{"compound": "HfZrCr2Mo2", "space_group": "Imm2", "method": "HSE03", "transverse wave speed c_T in a polycrystalline solid [km/s]": 2.568, "θ_D from elastic constants [K]": 339.4}
{"compound": "Pb3Ge5", "space_group": "No. 160", "method": "r²SCAN", "electronic density of states near the Fermi level (within about 0.2 eV) [states/eV per atom]": 0.331}
{"compound": "Al2CaGe2", "space_group": "No. 164", "method": "rev-vdW-DF2", "electronic density of states near the Fermi level (within about 0.2 eV) [states/eV per atom]": 0.119}
{"compound": "NaH", "space_group": "Fm-3m", "method": "DFT-LDA", "K_0 [GPa]": 28, "experimental value": "bulk modulus 19 GPa (NaCl)"}
{"compound": "Sc4As3S", "space_group": "No. 65", "system": "(001)-plane biaxial strain: -1%", "method": "GGA-PBEsol", "volume [A^3/atom]": 18.9}
{"compound": "Al2ZnW", "space_group": "No. 119", "system": "(001)-plane biaxial strain: -1%", "method": "PET-OMat-S (machine-learned potential)", "remark": "without LO-TO splitting", "highest optical phonon frequency at Γ [cm^-1]": 357}
{"compound": "SrCdH2O2F2", "space_group": "Pm", "system": "on the lattice of CaCdH2O2F2", "method": "r2SCAN+D3(BJ)-ATM", "static relative permittivity": 8.0}
{"compound": "Ir4P4Te3S", "space_group": "R3", "system": "+3% biaxial strain in the (0001) plane, other dimensions held", "method": "HISS", "lowest q = 0 optical phonon frequency ν_opt (minus sign if imaginary) [cm^-1]": 100.9}
{"compound": "K2TlTaSe4", "space_group": "I-42m", "method": "HSE", "formation energy [eV atom⁻¹]": -1.06}
{"compound": "GaIn2La3", "space_group": "No. 164", "system": "-1.5% uniaxial deformation along [11-20]", "method": "HSE", "lowest q = 0 optical phonon frequency ν_opt (minus sign if imaginary) [cm^-1]": 61.77}
{"compound": "ZrTl2F6", "space_group": "No. 164", "system": "(0001)-plane biaxial strain: +3%", "method": "GLLB-SC", "calculated minimum vertical band gap [eV]": 8.306}
{"compound": "In5PAs2Sb2", "space_group": "C2/m", "method": "HISS", "volume [A^3/atom]": 24.3}
{"compound": "Ga3Ti4Y4Ge", "space_group": "No. 107", "system": "at the lattice parameters of Y4Ti4Si3Ge", "method": "GGA-PBEsol", "average nearest-neighbor distance [Å]": 2.783, "⟨d_NN⟩ (Ga site, 9-fold coordination) [Å]": 2.850}
{"compound": "Ti3W5", "space_group": "No. 6", "method": "r²SCAN", "volumetric mass density [g/cm3]": 13.63, "average nearest-neighbor distance [Å]": 2.581, "lattice parameter along the a axis [Å]": 5.045, "cell length b [Å]": 5.089, "c [Å]": 5.045, "interaxial angle β in the conventional cell [°]": 90.02}
{"compound": "Y3Ga2N5", "space_group": "No. 160", "method": "r2SCAN+D3(BJ)-ATM", "⟨ε_∞⟩": 6.701, "static refractive index n(0) averaged over directions": 2.589}
{"compound": "InCaGeH", "space_group": "No. 156", "method": "DFT-LDA", "volume [A^3/atom]": 18.7}
{"compound": "fcc silver", "system": "(111)-plane biaxial strain: -1.5%", "method": "DFT-LDA", "calculated bandgap energy [eV]": 0.00, "experimental value": "unstrained Ag (Fm-3m): band gap 0 eV (a metal, no gap)"}
{"compound": "K2SnH6", "space_group": "P-3m1", "method": "r2SCAN+D3(BJ)", "static relative permittivity": 7.9}
{"compound": "MoCrSi3C5", "space_group": "No. 160", "method": "HSE", "volume [A^3/atom]": 11.0}
{"compound": "Au2Nb3Ta", "space_group": "No. 38", "method": "r2SCAN+D3(BJ)-ATM+SOC", "calculated bandgap energy [eV]": 0.00}
{"compound": "TiHfSi", "space_group": "No. 129", "system": "+0.8% uniaxial deformation along [110]", "method": "HSE", "calculated bandgap energy [eV]": 0.00}
{"compound": "AlInCu2Se4", "space_group": "No. 82", "system": "(001)-plane biaxial strain: -0.75%", "method": "rSCAN", "calculated bandgap energy [eV]": 0.71}
{"compound": "CuCsClBr", "space_group": "No. 63", "method": "BEEF-vdW", "direction-averaged hole mass m_h (harmonic mean) [mₑ]": 4.095}
{"compound": "GaInZr6", "space_group": "No. 200", "method": "rSCAN", "electronic density of states near the Fermi level (within about 0.2 eV) [states/eV per atom]": 1.066}